How well do first-principles methods describe Ti5RhSb2 (I4/mcm)?

Lattice constant a
- calculated, r²SCAN: 10.44 Å
- measured: 10.486 Å (diffraction)

Volume
- calculated, r²SCAN: 17.88 Å³/atom
- calculated, PBEsol: 17.32 Å³/atom
- calculated, PET-MAD-S 1.6 (machine-learned potential): 17.81 Å³/atom
- calculated, r2SCAN+rVV10: 17.7 Å³/atom
- measured: 18.26 Å³/atom (diffraction)

Lattice constant c
- calculated, r²SCAN: 5.22 Å
- measured: 5.314 Å